Computed values

crystal  space group  observed  theory  remark  bulk modulus [GPa]
HfZr₃Pb₂As₂ (hafnium zirconium lead arsenide)  P3m1  -  SevenNet-0 (machine-learned potential)  -  98
Pt-Co-Al compound PtCo₃Al₄  Im-3m  -  HSE  doubtful  152
BaHfTa₂O₈ (barium hafnium tantalum oxide)  P-3m1  -  GGA-PBEsol  -  67
CaCuAs (calcium copper arsenide)  P-6m2  -  PET-OMAD-S (machine-learned potential)  -  66
GeSi₄C₄Sn  I-4  -  GGA-PBEsol  -  162
HfNbN (hafnium niobium nitride)  P4/nmm  -  HSE  -  226
La-Co compound La₂Co₁₇  R-3m  -  GGA-PBEsol  -  167
calcium dicarbide-II  -  CaC2 (CaC2-I, tetragonal, I4/mmm): bulk modulus 62 GPa (powder, in situ high-pressure XRD)  GGA-PBEsol  -  55